First-principles data

(110)-oriented CrMo$_3$ surface (P4/mmm), 4.3 Å film; DFT (LDA); vacuum work function: 4.8 eV
(110)-oriented InIrY$_2$ surface (P4/mmm), 4.9 Å film; DFT-PBEsol; vacuum work function: 3.4 eV
(11$\bar{2}$0)-oriented CoFeMn$_2$ surface (R3m), 4.9 Å film; HSEsol (remark: doubtful); vacuum work function: 4.1 eV
(110)-oriented iron disilicide surface (P4/mmm), 5.7 Å film; HISS; vacuum work function: 4.9 eV; vs experiment: FeSi2 (Cmce): work function = 4.7 eV (film, ultraviolet photoelectron spectroscopy)